Simulation summary

## Hg15Cd16RuO16Se16 (P1)
DFT-r2SCAN results
remark: the magnetic order is undecided
largest local moment: 0.42 Bohr magnetons
saturation magnetization: 0.01 T
spin polarization ratio at the Fermi energy (absolute value): 34 %
energy gain of the FM state over the most stable alternative spin configuration: 3 meV per magnetic atom

## Mo4GdRb5O16 (P2/m, #10)
r2SCAN+U results
remark: the magnetic order is undecided
largest local moment: 6.86 Bohr magnetons
saturation magnetization: 0.17 T
energy gain of the FM state over the most stable alternative spin configuration: 0.0 meV per magnetic atom

## MoTa4S10 (Cmcm, #63)
r2SCAN+rVV10 results
remark: the magnetic order is undecided
largest local moment: 0.33 Bohr magnetons
saturation magnetization: 0.00 T
spin polarization ratio at the Fermi energy (absolute value): 0.00 %
energy gain of the FM state over the most stable alternative spin configuration: -1 meV per magnetic atom

## trirutile nickel tantalate
DFT-r2SCAN results
largest local moment: 1.66 Bohr magnetons
saturation magnetization: 0.00 T
energy gain of the FM state over the most stable alternative spin configuration: -7 meV per magnetic atom
measured: ordered moment 1.6 μB (for Ni, 1.5 K, neutron powder diffraction)

## IrFeSrO6 (C2, #5)
DFT-r2SCAN results
largest local moment: 3.12 Bohr magnetons
saturation magnetization: 0.67 T

## Fe4Pt5Zn (P4/mmm)
DFT-r2SCAN results
largest local moment: 3.32 Bohr magnetons
saturation magnetization: 1.21 T
spin polarization ratio at the Fermi energy (absolute value): 52 %
energy gain of the FM state over the most stable alternative spin configuration: 10 meV per magnetic atom

## NbSn7Zn8Cu16S32 (Cm, #8)
r2SCANh results
remark: the magnetic order is undecided
largest local moment: 0.58 Bohr magnetons
saturation magnetization: 0.01 T

## CrTbTeO6 (P-31c, #163)
r2SCAN+rVV10 results
remark: 4f moments left out
largest local moment: 2.39 Bohr magnetons
saturation magnetization: 0.00 T
energy gain of the FM state over the most stable alternative spin configuration: -8 meV per magnetic atom

## VSc2O5 (P1, #1)
r2SCAN+U results
remark: the magnetic order is undecided
largest local moment: 1.47 Bohr magnetons
saturation magnetization: 0.13 T

## Ba3Cr2O8 (R-3m)
DFT-r2SCAN results
remark: the magnetic order is undecided
largest local moment: 0.74 Bohr magnetons
saturation magnetization: 0.00 T

## V4Mn5O12 (C2/c, #15)
r2SCAN+U results
remark: the magnetic order is undecided
largest local moment: 4.10 Bohr magnetons
saturation magnetization: 0.15 T
energy gain of the FM state over the most stable alternative spin configuration: -15 meV per magnetic atom

## Sc5Co (Cmcm)
DFT-r2SCAN results
largest local moment: 1.14 Bohr magnetons
saturation magnetization: 0.18 T
spin polarization ratio at the Fermi energy (absolute value): 53 %
energy gain of the FM state over the most stable alternative spin configuration: 7 meV per magnetic atom

## α-gadolinium disilicate
DFT-r2SCAN results
remark: the magnetic order is undecided
largest local moment: 6.88 Bohr magnetons
saturation magnetization: 0.00 T
energy gain of the FM state over the most stable alternative spin configuration: -1 meV per magnetic atom

## K2MoF5 (P212121)
r2SCAN+U results
largest local moment: 1.69 Bohr magnetons
saturation magnetization: 0.00 T
energy gain of the FM state over the most stable alternative spin configuration: -8 meV per magnetic atom

## Ba2AgP2O8 (C2/m, #12)
r2SCAN+rVV10 results
largest local moment: 0.44 Bohr magnetons
saturation magnetization: 0.00 T
energy gain of the FM state over the most stable alternative spin configuration: -42 meV per magnetic atom

## CrAl24Ga7N32 (Cm, #8)
DFT-r2SCAN results
remark: the magnetic order is undecided
largest local moment: 2.28 Bohr magnetons
saturation magnetization: 0.05 T
energy gain of the FM state over the most stable alternative spin configuration: 0.0 meV per magnetic atom

## Bi2Sn2La5 (Cmce, #64)
DFT-r2SCAN results
largest local moment: 0.16 Bohr magnetons
saturation magnetization: 0.03 T
spin polarization ratio at the Fermi energy (absolute value): 43 %

## Ni3Sr (P63/mmc, #194)
DFT-r2SCAN results
remark: the magnetic order is undecided
largest local moment: 0.46 Bohr magnetons
saturation magnetization: 0.00 T
spin polarization ratio at the Fermi energy (absolute value): 0.00 %
energy gain of the FM state over the most stable alternative spin configuration: 0.0 meV per magnetic atom

## Fe5Si3O12 (Cc, #9)
DFT-r2SCAN results
largest local moment: 3.93 Bohr magnetons
saturation magnetization: 0.00 T
energy gain of the FM state over the most stable alternative spin configuration: -7 meV per magnetic atom

## GaFe8 (R-3, #148)
DFT-r2SCAN results
largest local moment: 2.78 Bohr magnetons
saturation magnetization: 2.22 T
spin polarization ratio at the Fermi energy (absolute value): 34 %
energy gain of the FM state over the most stable alternative spin configuration: 263 meV per magnetic atom

## KBa3Mg8P8O32 (P-1, #2)
r2SCAN0 results
remark: the magnetic order is undecided
largest local moment: 0.23 Bohr magnetons
saturation magnetization: 0.01 T

## Na4Ni5O10 (P-1)
r2SCAN+U results
remark: the magnetic order is undecided
largest local moment: 1.66 Bohr magnetons
saturation magnetization: 0.00 T
energy gain of the FM state over the most stable alternative spin configuration: -4 meV per magnetic atom

## Mg32MnPt16Sn15 (Fmm2)
DFT-r2SCAN results
remark: the magnetic order is undecided
largest local moment: 4.16 Bohr magnetons
saturation magnetization: 0.04 T
spin polarization ratio at the Fermi energy (absolute value): 3 %

## Co7Sc3B2 (R-3m, #166)
DFT-r2SCAN results
largest local moment: 1.79 Bohr magnetons
saturation magnetization: 0.00 T
spin polarization ratio at the Fermi energy (absolute value): 0.00 %
energy gain of the FM state over the most stable alternative spin configuration: -24 meV per magnetic atom

## Y3Zr(PO4)4 (P1)
DFT-r2SCAN results
remark: the magnetic order is undecided
largest local moment: 0.47 Bohr magnetons
saturation magnetization: 0.04 T
energy gain of the FM state over the most stable alternative spin configuration: -1 meV per magnetic atom

## orthorhombic Cr2Mo3O12 (Pbcn)
r2SCAN+U results
largest local moment: 2.36 Bohr magnetons
saturation magnetization: 0.00 T
energy gain of the FM state over the most stable alternative spin configuration: -9 meV per magnetic atom

## PdCuGe24Si32P6 (P1)
DFT-r2SCAN results
remark: the magnetic order is undecided
largest local moment: 0.10 Bohr magnetons
saturation magnetization: 0.01 T

## InGd2 (P63/mmc, #194)
DFT-r2SCAN results
remark: the magnetic order is undecided
largest local moment: 7.53 Bohr magnetons
saturation magnetization: 2.06 T
spin polarization ratio at the Fermi energy (absolute value): 39 %
energy gain of the FM state over the most stable alternative spin configuration: 5 meV per magnetic atom

## MnMgLa2O6 (R-3, #148)
r2SCAN+U results
largest local moment: 2.57 Bohr magnetons
saturation magnetization: 0.00 T
energy gain of the FM state over the most stable alternative spin configuration: -4 meV per magnetic atom

## Mn2SmSi2 (I4/mmm, #139)
DFT-r2SCAN results
remark: 4f moments left out
largest local moment: 3.37 Bohr magnetons
saturation magnetization: 0.00 T
spin polarization ratio at the Fermi energy (absolute value): 0.00 %
energy gain of the FM state over the most stable alternative spin configuration: -72 meV per magnetic atom

## Hf15Ti16CoAl16 (P-3m1)
DFT-r2SCAN results
largest local moment: 1.87 Bohr magnetons
saturation magnetization: 0.00 T
spin polarization ratio at the Fermi energy (absolute value): 0.00 %
energy gain of the FM state over the most stable alternative spin configuration: -29 meV per magnetic atom

## Co15La2Li2 (R-3m, #166)
DFT-r2SCAN results
largest local moment: 1.90 Bohr magnetons
saturation magnetization: 1.12 T
spin polarization ratio at the Fermi energy (absolute value): 62 %
energy gain of the FM state over the most stable alternative spin configuration: 155 meV per magnetic atom